At the GGA-PBEsol level, cubic IrSc2Zn (Fm-3m, cubic) shows a volume per atom of 16.9 Å³ per atom. At the r2SCAN meta-GGA level, orthorhombic Br6I8Pt7 (Cmce, orthorhombic) shows a volume per atom of 34.2 Å³ per atom. According to r2SCAN meta-GGA, thortveitite-type YDS has a volume per atom of 13.0 Å³ per atom. When it is measured, the volume is 12.92 Å³/atom (280 K, diffraction). At the r2SCAN+rVV10 level, CuAu-I-type AsGa2Sb shows a volume per atom of 25.4 Å³ per atom. According to r2SCAN meta-GGA, hexagonal Ca3InO2 (P6_3/mmc, hexagonal) has a volume per atom of 18.6 Å³ per atom. At the r2SCAN meta-GGA level, monoclinic HgTe8Tl4Zn5 (C2, monoclinic) shows a volume per atom of 30.1 Å³ per atom. According to vdW-DF3-opt2, Sr2ZrN2 (R-3m) has a volume per atom of 19.3 Å³ per atom. According to r2SCAN meta-GGA, ZnGaON (P3m1) has a volume per atom of 11.6 Å³ per atom. According to r2SCAN+rVV10, β-bismuth(I) iodide (C2/m, monoclinic) has a volume per atom of 40.1 Å³ per atom. When it is measured, the volume is 39.78 Å³/atom (diffraction). At the r2SCAN+rVV10 level, trigonal Bi7Cu2LiSb2 (P3m1, trigonal) shows a volume per atom of 29.1 Å³ per atom. According to r2SCAN meta-GGA, trigonal Au3CsS2 (P-3m1, trigonal) has a volume per atom of 30.1 Å³ per atom. In experiments on it, the volume is 28.11 Å³/atom (diffraction). At the r2SCAN meta-GGA level, Ti5WO13 (P-1) shows a volume per atom of 10.7 Å³ per atom. At the HSEsol level, NaTiOF3 (P21/c) shows a volume per atom of 12.7 Å³ per atom. According to r2SCAN+U, Li2FeF4 (I4/mmm) has a volume per atom of 10.3 Å³ per atom. At the r2SCAN+U level, triclinic CrMg2Na4O8Si (P1, triclinic) shows a volume per atom of 13.0 Å³ per atom. At the r2SCAN meta-GGA level, rhombohedral Bi2Se2Te (R3m, rhombohedral) shows a volume per atom of 32.2 Å³ per atom. Experimentally, Bi2Se2Te (R-3m) has a volume of 29.43 Å³/atom (diffraction). At the HSE06 hybrid DFT level, monoclinic Bi4F9Mg2NaO4 (Cc, monoclinic) shows a volume per atom of 13.4 Å³ per atom. According to r2SCAN+rVV10, orthorhombic F7OP (Pmn2_1, orthorhombic) has a volume per atom of 13.2 Å³ per atom. According to r2SCAN+U, trigonal O9Ta2V4 (P-3c1, trigonal) has a volume per atom of 11.2 Å³ per atom. At the r2SCAN meta-GGA level, Li5MgB5 (P-6m2) shows a volume per atom of 10.1 Å³ per atom. At the r2SCAN meta-GGA level, B2 AlIr (Pm-3m, cubic) shows a volume per atom of 13.4 Å³ per atom. According to r2SCAN+U, orthorhombic CdNiO6Pd2 (Cmmm, orthorhombic) has a volume per atom of 11.0 Å³ per atom. According to r2SCAN+rVV10, cubic PoSn (Fm-3m, cubic) has a volume per atom of 33.7 Å³ per atom. According to r2SCAN+rVV10, TlSe-type InGaTe2 (I4/mcm) has a volume per atom of 29.8 Å³ per atom. At the r2SCAN+rVV10 level, Dy2Se5 (Cmcm) shows a volume per atom of 22.8 Å³ per atom. According to r2SCAN+rVV10, orthorhombic BaBeI4 (Pnma, orthorhombic) has a volume per atom of 40.4 Å³ per atom. According to r2SCAN meta-GGA, rhombohedral BiPSe3 (R3c, rhombohedral) has a volume per atom of 30.3 Å³ per atom. At the r2SCAN meta-GGA level, BiMg2GaO6 (R3) shows a volume per atom of 10.9 Å³ per atom. According to HSEsol, orthorhombic AgAu4BrI4 (I2_12_12_1, orthorhombic) has a volume per atom of 37.7 Å³ per atom. According to r2SCAN+rVV10, Mg2In4Se3S5 (Cm) has a volume per atom of 23.5 Å³ per atom. At the HSE06 hybrid DFT level, tetragonal GaIn4P5 (I-4m2, tetragonal) shows a volume per atom of 24.6 Å³ per atom. According to r2SCAN meta-GGA, triclinic BiCuS (P1, triclinic) has a volume per atom of 23.9 Å³ per atom.